First-principles data

Calculations on LiAsF6 in R-3 with r2SCAN0 yield a V/N of 11 Å³/atom.
Calculations on β-Li3VO4 with r2SCAN+rVV10 yield a modulus of elasticity in shear of 36 GPa and a modulus of elasticity of 93 GPa.
With r2SCAN, we obtain for tetragonal MgMn3Rh4Te4 in P-4m2 an E_f of -0.5 eV atom⁻¹.
With r2SCAN, we obtain for rhombohedral CaMoO3 in R-3c an E_f of -2.6 eV atom⁻¹. As measured, CaMoO3 (Pnma) has a formation enthalpy of -1238 kJ/mol.
Calculations on hexagonal GdCd2 in P6/mmm with r2SCAN yield a modulus of elasticity in shear of 31 GPa and a modulus of elasticity of 79 GPa.
Calculations on hexagonal Re4P in P6_3/mmc with PBE yield a V/N of 14 Å³/atom.
Calculations on LiPd2Sn6 in P4/mbm with r2SCAN yield a computed bandgap energy of 0.0 eV.
Calculations on M'-EuTaO4 with the Hubbard-I limit (on PBEsol, with multiplets scaled to measurement) yield an energy to transfer an electron from the filled bands into the 4f shell of 3.5 eV and a lanthanide valence in the Hubbard-I approximation of 3.
With r2SCAN, we obtain for cubic ScNi2Sb in Fm-3m a ρ_calc of 7.91 g/cc, a signed distance to the hull of all other phases (positive above) of 210 meV/atom, an atomization energy per atom of 4.50 eV atom⁻¹ and a density of states at the Fermi level of 0.44 per eV per atom.
With r2SCAN+U, we obtain for CsMoF3 in I4/mcm a V/N of 20 Å³/atom.
With r2SCAN, we obtain for TlInO2F2 in F222 a ρ_calc of 8.04 g/cc and an atomization energy per atom of 3.83 eV atom⁻¹.
Calculations on Li2CuGa in P4/nmm with r2SCAN yield an E_f of -0.2 eV atom⁻¹.